GGA-PBEsol run on barium silver copper phosphide Ba2AgCuP2 (space group P-6m2) finished: theoretical band gap = 0.0 eV
AM05 run on Ba2Ag2S2Se (space group C2/m), +3% biaxial strain in the (001) plane finished: volume = 29 Å³/atom
HSE06 hybrid DFT run on NbTa2C2Si (space group I4mm) finished: density of states within about 0.2 eV of the Fermi level = 0.164 states/eV per atom
DFT-LDA run on B4P3Sb (space group P3m1) (remark: without LO-TO splitting) finished: top optical phonon = 797 cm-1
GGA-PBEsol run on Li2Na2Cs4TeSe3 (space group Fmm2) finished: mean electron mass = 0.24 m_e
MACE-MPA-0 (machine-learned potential) run on chromium sulfide CrS (space group P63/mmc) (remark: not the ground state) finished: volume = 14 Å³/atom; vs measured: volume = 14.81 Å³/atom (diffraction)
MACE-MPA-0 (machine-learned potential) run on titanium molybdenum aluminum carbide TiMo4AlC2 (space group P-6m2) finished: volume = 13 Å³/atom
MACE-MPA-0 (machine-learned potential) run on ordered Mg0.25Cd0.75O (space group P-43m) (remark: without LO-TO splitting) finished: top optical phonon = 478 cm-1
GGA-PBEsol run on lanthanum osmium aluminum boride LaOs2Al2B (space group P4/mmm) finished: volume = 17 Å³/atom
mBEEF run on CsNaCdS2 (space group I-4m2) finished: theoretical band gap = 2.5 eV
r2SCAN meta-GGA run on Ag3NaRb2Cs2S4 (space group Fmm2) finished: volume = 27 Å³/atom
r2SCAN meta-GGA run on WNi3 intermetallic (space group I4/mmm) finished: energy of formation = 0.0 eV/atom
GGA-PBEsol run on francium bromide FrBr2 (space group C2/m) finished: mean electron mass = 0.85 m_e
N12 run on AuAg2Pt3Ca3Sr3 (space group C2) finished: density of states within about 0.4 eV of the Fermi level = 0.421 states/eV per atom
r2SCAN+D3(BJ) run on GaIn3Te2SeS (space group Cm) finished: mean distance from Se to its 3 nearest neighbours = 2.567 Å, mean distance from S to its 3 nearest neighbours = 2.548 Å
PET-OMAD-S (machine-learned potential) run on Zn5GaSn intermetallic (space group P4/mmm) (remark: without LO-TO splitting) finished: top optical phonon = 194 cm-1
PET-OMat-S (machine-learned potential) run on Ba2Ag intermetallic (space group Amm2) finished: energy of formation = -0.1 eV/atom
AM05 run on CuNb2CS2 (space group P3m1), at a pressure of 5 GPa finished: density of states within about 0.2 eV of the Fermi level = 0.276 states/eV per atom
r2SCAN+D3(BJ)-ATM run on 8H-SiC, +1.5% uniaxial deformation along [1-100] finished: energy relative to the unstrained cell = 3.547 meV/atom, uniaxial stress, positive in tension = 7.356 GPa
GGA-PBEsol run on Sr6Cu2AuBi3 (space group Immm) finished: energy of formation = -0.6 eV/atom
HSE06 hybrid DFT run on TiTaPdAl3 intermetallic (space group Amm2) finished: lowest optical phonon at the zone centre (negative if imaginary) = 92.50 cm⁻¹
HSE06 hybrid DFT run on barium calcium cadmium arsenide BaCaCdAs2 (space group Cmc21), lattice parameters set to BaCaCdSb2 values finished: theoretical band gap = 0.8 eV
HLE17 run on Zn4BeS3Te2 (space group R3m), (10-10) biaxial strain, ε = +2% finished: theoretical smallest direct gap = 1.110 eV
SCAN+rVV10 run on MoW2TiS2Se6 (space group Pmm2) (remark: doubtful: it includes the strain energy of another functional's geometry) finished: energy of mixing from W3MoS2Se6 and Ti3MoS2Se6 in the Pmm2 structure = 20.90 meV/atom
r2SCAN meta-GGA run on calcium gold silicide CaAuSi (space group P4/nmm) finished: resistivity from phonons at 300 K (in the basal plane) = 46.63 μΩ cm, resistivity from phonons at 300 K (along c) = 111.9 μΩ cm, electron-phonon coupling constant λ = 0.684, electrons' mean free path at 300 K = 3.243 nm
DFT-LDA run on BiSbAlS4Br (space group Cm), (001) biaxial strain, ε = -0.8% finished: volume = 22 Å³/atom
DFT-LDA run on cadmium sulfide CdS (space group R3m), (0001) biaxial strain, ε = +2.25% finished: volume = 25 Å³/atom; vs measured: unstrained CdS (F-43m): volume = 24.81 Å³/atom (diffraction)
HSE06 hybrid DFT run on WRh intermetallic (space group Pmma), (010) biaxial strain, ε = +2.4% finished: volume = 15 Å³/atom
GGA-PBEsol run on Ti3Al5 (space group Pmmm) finished: energy of formation = -0.4 eV/atom
r2SCAN meta-GGA run on ordered Sc0.75In0.25N (space group Pmmm) (remark: without LO-TO splitting) finished: top optical phonon = 607 cm-1
GGA-PBEsol run on yttrium indium gallium phosphide Y6In2GaP3 (space group C2/m), (010) biaxial strain, ε = +1% (remark: without LO-TO splitting) finished: top optical phonon = 312 cm-1
PET-OMAD-S+D3(BJ) (machine-learned potential) run on cesium potassium sodium telluride CsKNa2Te2 (space group P4mm) finished: energy of formation = -1.0 eV/atom